Calculated properties

crystal; symmetry; system; measured; functional; remark; result
GaAs; I-4m2; neutral Ga interstitial, under -3% of biaxial strain in the (001) plane, 32-atom cell, As-rich; -; DFT-PBE; doubtful: it includes the strain energy of another functional's geometry; formation energy 3.92 eV
alpha-bismuth oxide; -; (010) facet, 8.1 Å thin film; -; DFT (LDA); -; electron affinity 2.61 eV
LiAlO2 (lithium aluminate); P4_12_12; Zn-on-Li substitution (ZnLi), 12.5% Zn substitution; -; DFT-PBE; -; "lattice constant a 5.281 Å; lattice constant c 6.368 Å; mean distance from the doped site to its 4 nearest neighbours 2.138 Å; change in volume per atom 3.091 %"
Pb3Cd3SeS2Te3; Cm; -; -; SevenNet-0 (machine-learned potential); -; "transverse speed of sound in a polycrystal 1.409 km/s; elastic Debye temperature 155.3 K"
AlCu; R-3m; (11-20) facet, 6.9 Å thin film; -; DFT-PBEsol; -; work function 4.41 eV
ZnGeN2 (zinc germanium nitride); P3m1; Sb-on-Ge substitution (SbGe), 1 out of 9; -; DFT-r2SCAN; -; "net spin moment of the cell 0.926 μB; largest spin moment on one atom 0.143 μB"
Ti2CN; Pmmn; (100) facet, 4.5 Å thin film; -; optB88-vdW; -; density of states within about 0.2 eV of the Fermi level 0.449 states/eV per atom
InGaSSe; R3m; -; -; PBE+D3(BJ); -; calculated smallest direct gap 0.784 eV
CdCl2 (cadmium chloride); R-3m; two-dimensional structure, 1L nanosheet; bulk CdCl2 (R-3m): band gap = 6.4 eV (single crystal, near-normal-incidence reflectance); DFT-HSE06; -; calculated band gap 5.19 eV
BiSb3Se4Te2; Pm; -; -; PET-MAD-S 1.6+D3(BJ) (machine-learned potential); -; lowest optical phonon at the zone centre (negative if imaginary) 37.98 cm⁻¹
SnSi5Ge6; Pm; -; -; DFT-PBE; doubtful: it includes the strain energy of another functional's geometry; formation energy 0.07 eV per atom
MgZnO2; Cm; (010) surface, 6.5 Å film; -; DFT-PBEsol; -; electron affinity 3.62 eV
Sr2Pt2Cd; Immm; -; volume = 24.86 Å³/atom (293 K, diffraction); CHGNet 0.3.0 (machine-learned potential); -; volume 25.4 Å³ per atom
Cu; -; (111) film, about 10 Å thick, with Ni for the outermost Cu; -; revPBE; -; calculated band gap 0.00 eV
Bi4SSe5; -; Pb substituting for Bi (site 2 of 4) in a sheet, 1 in 8; -; DFT-PBEsol; -; "lattice constant a 4.099 Å; lattice constant b 7.082 Å; height between the outermost atoms 7.026 Å; mean distance from the doped site to its 6 nearest neighbours 2.937 Å; change in area per atom 0.206 %"
MnS; R-3m; Fe substituting for Mn, 1 in 14; -; DFT-PBE; -; "net spin moment of the cell 1 μB; largest spin moment on one atom 4.075 μB"
BaIn4Si3; P4/mmm; As-on-Si substitution (AsSi) (8-fold site), 16.7% As substitution; -; DFT-PBE; -; density of states within about 0.4 eV of the Fermi level 0.448 states/eV per atom
CoNiB2; C2/m; Cu-on-Ni substitution (CuNi), 1 out of 6; -; DFT-PBEsol; -; density of states within about 0.4 eV of the Fermi level 0.427 states/eV per atom
GaN (gallium nitride); Cmc2_1; Sn-on-Ga substitution (SnGa), -1.2% (11-20) epitaxial strain, dopant fraction 1/16; -; DFT-PBEsol; -; substitution energy 3.21 eV
Cd2ZnSe2Te; Cm; -; -; DFT-HSE06; -; "calculated widest gap near the Fermi level 1.670 eV; calculated gap between filled and empty levels 1.670 eV"
ordered In0.6Ga0.4As; Imm2; (100) facet, 8.4 Å thin film; -; DFT (LDA); doubtful: it includes the strain energy of another functional's geometry; surface energy 0.67 J/m²
AlN (aluminum nitride); Fm-3m; (001) facet, 6.1 Å thin film; AlN (P63mc): ionisation energy = 9.5 eV (air-exposed epitaxial film, unchanged after sputter and anneal, synchrotron ARUPS); HSE06@PBE; -; ionization potential 5.70 eV
ordered Sn0.125Si0.875; P-43m; -; -; PET-OMat-S (machine-learned potential); -; formation energy 0.08 eV per atom
B2 LiMg; Pm-3m; -; -; RPBE; -; volume 21.0 Å³ per atom
Ta2O5 (tantalum pentoxide); Cmmm; (110) facet, 3.7 Å thin film; Ta2O5 (phase not stated): electron affinity = 3.3 eV; DFT-PBE; -; electron affinity 3.94 eV
YP (yttrium phosphide); Fm-3m; (001) facet, 16.8 Å thin film; -; DFT-PBE; -; density of states within about 0.2 eV of the Fermi level 0.095 states/eV per atom
Mn2PAs; Pmc21; -; -; PET-OMat-S (machine-learned potential); -; volume 13.1 Å³ per atom
hexagonal germanium dioxide; -; -; volume = 13.54 Å³/atom (298 K, diffraction); rigid-ion Morse (force field); -; volume 16.6 Å³ per atom
hexagonal niobium disilicide; -; (0001) facet, 6.6 Å thin film; -; DFT-PBEsol; -; surface energy 2.51 J/m²
Ga2AlAs3; Cc; -; -; GFN1-xTB (tight binding); -; "shear modulus (Hill average) 29.69 GPa; Young's modulus (Hill average) 76.22 GPa; highest zone-centre vibration of the computed cell 323.6 cm⁻¹; Poisson's ratio (Hill average) 0.284; Vickers hardness (empirical estimate) 4.482 GPa; longitudinal speed of sound in a polycrystal 4.589 km/s"
MgZn2O3; P3m1; neutral vacancy on the Zn sublattice (VZn) (site 2 of 4), 36-atom host supercell; -; DFT-r2SCAN; doubtful: the moment doesn't fit the electron count, so bands are partly filled on this k-mesh; "net spin moment of the cell 1.774 μB; largest spin moment on one atom 0.362 μB"
GaAlO3; R-3; (11-20) facet, 7.3 Å thin film; -; DFT (LDA); doubtful: it includes the strain energy of another functional's geometry; surface energy 2.04 J/m²